Calculated properties

Q: What does vdW-DF2 give for Sc5InN6 (P2/m) (remark: doubtful: it includes the strain energy of another functional's geometry)?
A: The formation energy is -1.6 eV per atom.

Q: What does DFT (PBEsol) give for MgCo5 (P-62m) (on the lattice of MgRh5) (remark: doubtful: a control may not isolate what it is meant to, or may not be quite as described)?
A: The lowest optical phonon at the zone centre (negative if imaginary) is 35.89 cm⁻¹.

Q: What does optB88-vdW give for ThSiSe (I4/mmm) (+1.5% shear strain between [110] and [001])?
A: The density of states within about 0.2 eV of the Fermi level is 0.170 states/eV per atom.

Task: estimate the TPSS result for In6Bi3Te2Se (C2/m, No. 12).
Answer: density of states within about 0.4 eV of the Fermi level 0.410 states/eV per atom

Q: What does r2SCAN+D3(BJ)-ATM give for aluminum arsenate (F-43m, No. 216) (remark: doubtful)?
A: The hole mass (harmonic mean over directions) is 1.789 m_e.

Q: What does LDA+U give for MgLiVO4 (Cmcm, No. 63)?
A: The calculated band gap is 3.4 eV.
When it is measured, the band gap is 3.43 eV (powder, UV-Vis diffuse reflectance).

Task: estimate the DFT (PBEsol) result for Ca5MgS6 (C2/m, No. 12).
Answer: lowest optical phonon at the zone centre (negative if imaginary) 146.9 cm⁻¹, mean electronic relative permittivity 5.285 and long-wavelength refractive index (mean over directions) 2.299

Task: estimate the r2SCAN0 result for K3TeF (Pm-3m, No. 221).
Answer: calculated band gap 4.4 eV

Task: estimate the revTPSS result for La3Au3Bi2SbH3 (R3, No. 146) (remark: doubtful: the gap is so narrow that the bands may be inverted).
Answer: mean electron effective mass 0.72 electron masses

Task: estimate the hybrid DFT (HSE06) result for Ga3AlN3As (Cm).
Answer: density of states within about 0.2 eV of the Fermi level 0.014 states/eV per atom

Task: estimate the optB88-vdW result for CuGe2Sb3 (Cm).
Answer: density of states within about 0.4 eV of the Fermi level 0.205 states/eV per atom

Q: What does r2SCAN+D4 give for delafossite silver aluminate (R-3m, No. 166)?
A: The lowest optical phonon at the zone centre (negative if imaginary) is 94.61 cm⁻¹, the mean electronic relative permittivity is 5.322, the long-wavelength refractive index (mean over directions) is 2.307 and the birefringence (extraordinary less ordinary index) is -0.111.

Task: estimate the PET-OMAD-S (machine-learned potential) result for indium(I) selenide (P-3m1, No. 164).
Answer: volume 27 Å³ per atom

Q: What does DFT (LDA) give for WMoIrAl (Pmmm, No. 47)?
A: The density of states within about 0.2 eV of the Fermi level is 0.480 states/eV per atom.

Task: estimate the BEEF-vdW result for VZr2Se3S3 (P1, No. 1).
Answer: calculated band gap 0.0 eV

Task: estimate the vdW-DF-cx result for V2MoRe (F-43m, No. 216) (lattice parameters set to V2MoCr values).
Answer: density of states within about 0.2 eV of the Fermi level 0.469 states/eV per atom and mean Fermi velocity 6.009 10⁵ m/s

Q: What does MS2 give for TiNbSiC (P-6m2, No. 187)?
A: The volume is 13 Å³ per atom.

Task: estimate the rMS-RPBEl result for Hf2NbPt (Fm-3m).
Answer: density of states within about 0.2 eV of the Fermi level 1.068 states/eV per atom and mean Fermi velocity 2.891 10⁵ m/s

Task: estimate the DFT (LDA) result for Ni2CuAl4 (I4/mmm).
Answer: density of states within about 0.2 eV of the Fermi level 0.324 states/eV per atom

Q: What does DFT (PBEsol) give for ordered Mg0.6Zn0.2Cd0.2 (Imm2, No. 44) (under 2 GPa)?
A: The calculated band gap is 0.0 eV.

Q: What does DFT (r2SCAN) give for ordered Sr0.25Ca0.75Cl2 (Pm-3m, No. 221)?
A: The density is 2.622 g/cm³, the mean distance to the nearest neighbour is 2.924 Å, the lattice constant a is 6.777 Å, the mean distance from Sr to its 8 nearest neighbours is 2.983 Å and the mean distance from Ca to its 8 nearest neighbours is 2.919 Å.

Task: estimate the hybrid DFT (HSE06) result for TiVNi2Si4 (P4/mmm, No. 123).
Answer: lowest optical phonon at the zone centre (negative if imaginary) 16.99 cm⁻¹

Task: estimate the PET-OMAD-S (machine-learned potential) result for Sn7Se2Te5 (C2/m) (remark: without LO-TO splitting).
Answer: highest zone-center phonon frequency 128 cm⁻¹

Q: What does hybrid DFT (HSE06) give for CsBaCl3 (P4/mbm, No. 127)?
A: The formation energy is -2.5 eV per atom.